First-principles data

PBEsol run on β-silicon nitride, P63/m before relaxation (remark: without LO-TO splitting) finished: highest phonon wavenumber at q = 0 (without LO–TO splitting) = 1041 cm⁻¹ [lab value: highest zone-centre phonon 1047 cm⁻¹ (Raman)]
PET-MAD-S 1.6+D3(BJ) (machine-learned potential) run on Sb2Te3 (R-3m), -0.5% biaxial strain in the (0001) plane (remark: without LO-TO splitting) finished: highest phonon wavenumber at q = 0 (without LO–TO splitting) = 181 cm⁻¹ [lab value: unstrained Sb2Te3 (rhombohedral, R-3m): highest zone-centre phonon 165 cm⁻¹ (Raman spectroscopy)]
PET-MAD-S 1.6 (machine-learned potential) run on orthorhombic Pd2Au (Immm, orthorhombic), sheared by +4.5% between the [100] and [010] axes (remark: without LO-TO splitting) finished: highest phonon wavenumber at q = 0 (without LO–TO splitting) = 176 cm⁻¹
PET-OMat-S (machine-learned potential) run on rhombohedral Al2CTe (R3m, rhombohedral), sheared by +1.5% between the [1-100] and [0001] axes (remark: without LO-TO splitting) finished: highest phonon wavenumber at q = 0 (without LO–TO splitting) = 674 cm⁻¹
optB88-vdW run on B1 gallium phosphide (remark: without LO-TO splitting) finished: highest phonon wavenumber at q = 0 (without LO–TO splitting) = 140 cm⁻¹ [lab value: GaP (F-43m): highest zone-centre phonon 364.8 cm⁻¹ (far-infrared ellipsometry)]
PBEsol run on rutile GeO2 (P42/mnm) (remark: without LO-TO splitting) finished: highest phonon wavenumber at q = 0 (without LO–TO splitting) = 817 cm⁻¹ [lab value: highest zone-centre phonon 873 cm⁻¹ (rutile-type, 300 K, micro-Raman spectroscopy)]
PBE run on RuCu3 (Fm-3m) (remark: without LO-TO splitting) finished: highest phonon wavenumber at q = 0 (without LO–TO splitting) = 218 cm⁻¹
PBEsol run on VN (P63/mmc), -2% biaxial strain in the (0001) plane (remark: without LO-TO splitting) finished: highest phonon wavenumber at q = 0 (without LO–TO splitting) = 657 cm⁻¹
MACE-MPA-0 (machine-learned potential) run on ScCu2AlO4 (P-3m1) (remark: without LO-TO splitting) finished: highest phonon wavenumber at q = 0 (without LO–TO splitting) = 727 cm⁻¹
PBE run on rhombohedral antimony (R-3m, rhombohedral), +1% (0001) biaxial strain (remark: without LO-TO splitting) finished: highest phonon wavenumber at q = 0 (without LO–TO splitting) = 142 cm⁻¹ [lab value: unstrained Sb (R-3m): highest zone-centre phonon 155.8 cm⁻¹ (single crystal, 7 K, femtosecond pump-probe reflectivity)]
PBE run on orthorhombic Hf3Si3N8 (Imm2, orthorhombic) (remark: without LO-TO splitting) finished: highest phonon wavenumber at q = 0 (without LO–TO splitting) = 908 cm⁻¹
r2SCAN run on zinc-blende cadmium sulfide (F-43m, cubic) (remark: without LO-TO splitting) finished: highest phonon wavenumber at q = 0 (without LO–TO splitting) = 230 cm⁻¹ [lab value: CdS (F-43m): highest zone-centre phonon 246 cm⁻¹ (film, 4.1 nm, 100 K, in situ resonant Raman)]
PET-MAD-S 1.6 (machine-learned potential) run on trigonal Al2NP (P3m1, trigonal), +1.2% (10-10) biaxial strain (remark: without LO-TO splitting) finished: highest phonon wavenumber at q = 0 (without LO–TO splitting) = 651 cm⁻¹
CHGNet 0.3.0 (machine-learned potential) run on TiWO5 (Pmn21) (remark: without LO-TO splitting) finished: highest phonon wavenumber at q = 0 (without LO–TO splitting) = 879 cm⁻¹
PBEsol run on rock-salt RbBr (Fm-3m), +1% biaxial strain in the (001) plane (remark: without LO-TO splitting) finished: highest phonon wavenumber at q = 0 (without LO–TO splitting) = 88 cm⁻¹ [lab value: RbBr (Fm-3m): highest zone-centre phonon 88 cm⁻¹ (film, far-infrared transmission)]
PBEsol run on calcite calcium carbonate (R-3c, rhombohedral), pressure: 4 GPa (remark: without LO-TO splitting) finished: highest phonon wavenumber at q = 0 (without LO–TO splitting) = 1455 cm⁻¹ [lab value: CaCO3 (calcite, R-3c): highest zone-centre phonon 1440 cm⁻¹ (powder, film, micro-Raman)]
PBE+D3(BJ) run on monoclinic WMoTe4 (Cm, monoclinic), pressure: 3 GPa (remark: without LO-TO splitting) finished: highest phonon wavenumber at q = 0 (without LO–TO splitting) = 283 cm⁻¹
r2SCAN run on monoclinic Ge3Si (C2/m, monoclinic), +2% uniaxial deformation along [001] (remark: without LO-TO splitting) finished: highest phonon wavenumber at q = 0 (without LO–TO splitting) = 463 cm⁻¹
PET-OMat-S (machine-learned potential) run on Ta2V2GeSi7 (Imm2) (remark: without LO-TO splitting) finished: highest phonon wavenumber at q = 0 (without LO–TO splitting) = 347 cm⁻¹
PET-MAD-S 1.6 (machine-learned potential) run on trigonal GaBPSb (P3m1, trigonal) (remark: without LO-TO splitting) finished: highest phonon wavenumber at q = 0 (without LO–TO splitting) = 674 cm⁻¹
SevenNet-l3i5+D3(BJ) (machine-learned potential) run on rhombohedral InGaO3 (R-3, rhombohedral), +2% (0001) biaxial strain (remark: without LO-TO splitting) finished: highest phonon wavenumber at q = 0 (without LO–TO splitting) = 606 cm⁻¹
PET-OMat-S (machine-learned potential) run on monoclinic Ge2STe (Pm, monoclinic), +0.8% (001) biaxial strain (remark: without LO-TO splitting) finished: highest phonon wavenumber at q = 0 (without LO–TO splitting) = 259 cm⁻¹
SevenNet-0 (machine-learned potential) run on WC-type molybdenum mononitride (P-6m2, hexagonal) (remark: without LO-TO splitting) finished: highest phonon wavenumber at q = 0 (without LO–TO splitting) = 374 cm⁻¹
PBEsol run on spinel cadmium aluminate (Fd-3m, cubic) (remark: without LO-TO splitting) finished: highest phonon wavenumber at q = 0 (without LO–TO splitting) = 764 cm⁻¹